Simulation summary

DFT (PBE) predicts that cubic cesium hexabromostannate has a volume of 39.6 Å³ per atom.
In the lab, Pt (Fm-3m) shows a bulk modulus of 278.3 GPa (298 K, isothermal). BLYP predicts that fcc platinum has a bulk modulus of 199 GPa.
In experiments on LaVO4 (P21/c), the optical gap is 3.4 eV (roughly, from a Tauc plot that assumes an indirect gap, at room temperature, by diffuse reflectance, on a polycrystal). r2SCANh gives LaVO4 in P21/c (on the r2SCAN structure) a calculated band gap of 4.83 eV.
HSEsol gives bismuth zinc oxyborate in Pba2, no. 32 an isotropic shear modulus of 52.2 GPa, an isotropic Young's modulus of 135 GPa, an isotropic Poisson's ratio of 0.290, an elastic constant C11 of 181 GPa, an elastic constant C12 of 66.5 GPa and an elastic constant C13 of 73.4 GPa.
Experiment gives ZrI3 (phase not stated) a formation enthalpy of -397.48 kJ/mol (298 K). BLYP gives zirconium triiodide in Pmmn, no. 59 (remark: it relaxed far from the starting structure) a formation energy of -1.04 eV per atom.
In the lab, GaTe (C2/m) shows a band gap of 1.69 eV (298 K). PBEsol-1/2 predicts that m-gallium telluride (on the r2SCAN+rVV10 structure) has a calculated least direct gap of 1.33 eV.
As measured, FeAl2O4 (Fd-3m) has a formation enthalpy of -1985 kJ/mol. PBE+D3 predicts that FeAl2O4 in Fd-3m (remark: D3 may have made this false) has a formation energy of -2.45 eV per atom.
In the lab, CdCr2Se4 (Fd-3m) shows a saturation moment per atom of 0.8443 μB (single crystal, 4.5 K, dc saturation magnetization at 60 kOe). PBE0 gives spinel CdCr2Se4 in Fd-3m a magnetic moment of 0.86 μB per atom.
When LaCuOS (P4/nmm) is measured, the band gap is 3.14 eV (tetragonal, direct). HSEsol gives lanthanum copper oxysulfide in P4/nmm, no. 129 a calculated least direct gap of 2.84 eV.
Measurements on CoFe2O4 (Fd-3m) find a formation enthalpy of -1089 kJ/mol (298 K). r2SCAN+U predicts that cobalt ferrite in Imma, no. 74 has a formation energy of -1.60 eV per atom.
In the lab, Mn2Sb (P4/nmm) shows an ordered moment of 3.9 μB (Cu2Sb type, for Mn, Mn2 site, antiparallel to Mn1). DFT (LDA) gives tetragonal Mn2Sb in P4/nmm a spin moment of Mn of 1.67 μB.
vdW-DF-cx gives CePt in Cmcm a spin moment of Ce of 0.49 μB.
When AsI3 (R-3) is measured, the cohesive energy is 1.76 eV per atom (heats of formation). DFT (r2SCAN) gives arsenic triiodide in R-3, no. 148 a cohesive energy of 1.87 eV per atom.
Measurements on LuN (Fm-3m) find a = 4.753 Å (NaCl type). r2SCAN+D3 predicts that LuN in Fm-3m has a lattice constant a of 4.720 Å.
In the lab, Mg2GeSe4 (Pnma) shows a band gap of 2.02 eV (orthorhombic, single crystal). CAM-B3LYP gives Mg2GeSe4 in Pnma (on the r2SCAN structure) a calculated least direct gap of 5.25 eV.
Experimentally, LiCuVO4 (Imma) has an ordered moment of 0.31 μB (orthorhombically distorted inverse spinel, single crystal, for Cu, elastic neutron diffraction). DFT (LDA) predicts that lithium copper vanadate in Imma, no. 74 has a spin moment of Cu of 0.53 μB.